{"compound": "cubic TiSnO3", "system": "on the lattice of PbTiO3", "method": "WC", "calculated minimum direct band gap [eV]": 1.011}
{"compound": "GaAlS3", "space_group": "#155", "method": "GGA-PBEsol", "calculated minimum direct band gap [eV]": 1.655}
{"compound": "Al3ScB2N6", "space_group": "#1", "method": "HSE06 hybrid DFT", "calculated minimum direct band gap [eV]": 4.017}
{"compound": "TiZr2SiO8", "space_group": "#82", "method": "PBE+U", "calculated minimum direct band gap [eV]": 3.682}
{"compound": "Sc3InN4", "space_group": "Cmmm", "system": "+2% uniaxial strain along [001]", "method": "GW (G0W0@PBE)", "calculated minimum direct band gap [eV]": 1.652}
{"compound": "LaYSiGeO7", "space_group": "#1", "system": "+3.6% biaxial strain in the (010) plane, other dimensions held", "method": "HSE06 hybrid DFT", "calculated minimum direct band gap [eV]": 5.858}
{"compound": "SnZnS2", "space_group": "#6", "method": "HSE06@PBE", "calculated minimum direct band gap [eV]": 1.875}
{"compound": "Bi2Sb2Se3STe2", "space_group": "#6", "system": "+0.75% shear strain between [100] and [010]", "method": "PBE+D3(BJ)", "calculated minimum direct band gap [eV]": 0.552}
{"compound": "GeSb2SeTe3", "space_group": "#8", "method": "HSE06@PBE", "remark": "doubtful: the step to a band edge, which was taken from another method's bands, may not hold here", "calculated minimum direct band gap [eV]": 0.296}
{"compound": "CaCl2 (calcium chloride)", "system": "free-standing 2D crystal, -1.2% biaxial strain in its plane", "method": "HSE06 hybrid DFT", "calculated minimum direct band gap [eV]": 7.585}
{"compound": "PbHfSrBaO6", "space_group": "#25", "method": "GGA-PBEsol", "calculated minimum direct band gap [eV]": 1.501}
{"compound": "corundum-type indium(III) oxide", "experimental value": "In2O3 (Ia-3): optical gap 3.75 eV (undoped)", "method": "WC", "calculated minimum direct band gap [eV]": 0.977}
{"compound": "Mg5Zn3Se6Te2", "space_group": "P1", "system": "P1 order with 50% unlike pairs", "method": "GLLB-SC", "calculated minimum direct band gap [eV]": 2.895}
{"compound": "Nb2Ta2Li3NaO12", "space_group": "#8", "system": "+3% biaxial strain in the (001) plane", "method": "PBE0@PBE", "calculated minimum direct band gap [eV]": 6.310}
{"compound": "ZnCdS2", "space_group": "#115", "system": "-4.5% uniaxial strain along [100], other dimensions held", "method": "HSE06@PBE", "calculated minimum direct band gap [eV]": 2.328}
{"compound": "anatase-type stannic oxide", "experimental value": "SnO2 (rutile, P42/mnm): band gap 3.8 eV (powder, UV-vis-NIR diffuse reflectance)", "method": "GGA-PBE", "calculated minimum direct band gap [eV]": 1.606}
{"compound": "Al3InP2As2", "space_group": "#156", "system": "on the lattice of GaAl3P2As2", "method": "HSE06 hybrid DFT", "calculated minimum direct band gap [eV]": 1.798}
{"compound": "Si7Ge", "space_group": "P-43m", "system": "+2.4% biaxial strain in the (001) plane, other dimensions held", "method": "GFN1-xTB (tight binding)", "calculated minimum direct band gap [eV]": 0.256}
{"compound": "LuTeF", "space_group": "#166", "method": "HSE06@PBE", "calculated minimum direct band gap [eV]": 1.579}
{"compound": "HfGeSi2O8", "space_group": "#6", "system": "+3% biaxial strain in the (010) plane", "method": "GGA-PBE", "calculated minimum direct band gap [eV]": 1.680}
{"compound": "Ga3PAsSb", "space_group": "#8", "method": "PBE+D4", "calculated minimum direct band gap [eV]": 0.318}
{"compound": "MgGeO2", "space_group": "#99", "method": "HSE06@PBE", "calculated minimum direct band gap [eV]": 2.295}
{"compound": "CaHfO3 (calcium hafnate)", "space_group": "#221", "system": "on the lattice of SrHfO3", "method": "HSE06@PBE", "calculated minimum direct band gap [eV]": 5.631}
{"compound": "SnZrS4", "space_group": "#10", "method": "HSE06 hybrid DFT", "calculated minimum direct band gap [eV]": 1.475}
{"compound": "Zn2MgO3", "space_group": "#8", "system": "+2% uniaxial strain along [010]", "experimental value": "Zn2MgO3 (alloy, P63mc): band gap 3.99 eV (film, optical transmission)", "method": "HSE06@PBE", "calculated minimum direct band gap [eV]": 3.110}
{"compound": "cubic perovskite barium germanate", "method": "HSE06 hybrid DFT", "calculated minimum direct band gap [eV]": 0.524}
{"compound": "HgCdCl2Br2", "space_group": "#11", "system": "-0.8% uniaxial strain along [010]", "method": "PBE+D3(BJ)", "calculated minimum direct band gap [eV]": 2.194}
{"compound": "Zn4MgO5", "space_group": "#119", "experimental value": "Zn0.8Mg0.2O (alloy, Fm-3m): smallest direct gap 4.73 eV (film, abstract says band gap)", "method": "GGA-PBEsol", "calculated minimum direct band gap [eV]": 0.994}
{"compound": "Li2O (lithia)", "space_group": "#225", "system": "+1.6% biaxial strain in the (111) plane", "method": "GW (G0W0@PBE)", "calculated minimum direct band gap [eV]": 7.586}
{"compound": "Al6N5P", "space_group": "Cm", "method": "HSE06@PBE", "calculated minimum direct band gap [eV]": 1.577}
{"compound": "C (carbon)", "space_group": "#227", "system": "-1.5% biaxial strain in the (001) plane, other dimensions held", "experimental value": "unstrained C (Fd-3m): smallest direct gap 7.3 eV (ultraviolet reflectance with Kramers-Kronig analysis)", "method": "GFN1-xTB (tight binding)", "calculated minimum direct band gap [eV]": 5.980}
{"compound": "Al4SbAs3", "space_group": "P-43m", "system": "-0.75% biaxial strain in the (001) plane", "method": "HSE06@PBE", "calculated minimum direct band gap [eV]": 1.309}